| Formula | System | Functional | Result | experiment |
|---|---|---|---|---|
| AlCl3 | Se substituting for Cl in a sheet, under +1% of biaxial strain in its plane, 16.7% Se | HSE06@PBE | calculated widest gap near the Fermi level 3.526 eV; calculated gap between filled and empty levels 1.802 eV; net spin moment of the cell 1 μB; largest spin moment on one atom 0.379 μB | - |
| scheelite-type rubidium pertechnetate | - | SevenNet-l3i5 (machine-learned potential) | volume 20 Å³/atom | volume 18.70 Å³/atom (diffraction) |